Calculated properties

Within r²SCAN+D4, orthorhombic PdSe2 (Pbca) is found to have a length of lattice vector a of 5.762 angstrom, a cell parameter along the b axis of 5.896 angstrom and a c of 7.890 angstrom. As measured, it has a = 5.741, b = 5.866, c = 7.691 Å (powder, on the paper's own axes).
Within B3LYP, PrPt (Pnma) is found to have a length of lattice vector a of 7.494 angstrom, a cell parameter along the b axis of 4.752 angstrom and a c of 5.800 angstrom.
orthorhombic Ni2Si was studied in r2SCAN, where its atomization energy per atom equals 5.19 eV per atom.
Within PBE0, Cs2CdGe3Se8 (P212121) (on the r2SCAN+rVV10 structure) is found to have a theoretical Eg (direct) of 3.11 eV. When Cs2CdGe3Se8 (P212121) is measured, the band gap is 2.49 eV (orthorhombic).
Cs2SnI6 double perovskite was studied in r²SCAN+D3 (remark: the highest polar mode's), where its zone-center TO phonon frequency equals 161 cm^-1.
Within optB86b-vdW, filled skutterudite CeRu4Sb12 is found to have an isotropic shear modulus of 57.7 GPa, an E (polycrystalline average) of 145 GPa, an effective isotropic Poisson ratio of 0.258, a c11 of 206 GPa, a c12 of 46.6 GPa and a c13 of 46.6 GPa. In experiments on it, the C11 is 155 GPa (filled skutterudite, single crystal, 4.2 K, ultrasonic phase comparison).
Within HSE06, C15 NbCo2 (Fd-3m) is found to have a m_spin(Nb) of 0.00 μ_B and a m_spin(Co) of 1.97 μ_B.
GdNi (Cmcm) was studied in r²SCAN+rVV10, where its m_spin(Gd) equals 7.15 μ_B and its m_spin(Ni) equals 0.16 μ_B. Experimentally, it has an ordered moment of 0.11 μB (orthorhombic CrB type, for Ni, 25 K, Ni L2).
Within B3LYP, Ba4Ru3O10 (Cmce) is found to have a c33 of 138 GPa, a c44 of 50.4 GPa and a c66 of 40.0 GPa.
Within BLYP, hexagonal TaB2 is found to have an isotropic shear modulus of 159 GPa, an E (polycrystalline average) of 401 GPa, an effective isotropic Poisson ratio of 0.259, a c11 of 545 GPa, a c12 of 131 GPa and a c13 of 207 GPa. In experiments on TaB2 (P6/mmm), the shear modulus is 228 GPa (powder) and the Young's modulus is 550 GPa.
Within HSE06+D3, BaSm2ZnO5 (Pnma) is found to have a static relative permittivity of 20. Experimentally, BaSm2ZnO5 (Pnma) has a static permittivity of 19.5 (ceramic, microwave frequency).
Within PET-OMATPES (a learned potential that was trained on r²SCAN), at its own relaxed structure and not DFT's, fluorite-type LaH2 (Fm-3m) is found to have an enthalpy of formation of -0.7 eV per atom. When it is measured, the formation enthalpy is -210 kJ/mol.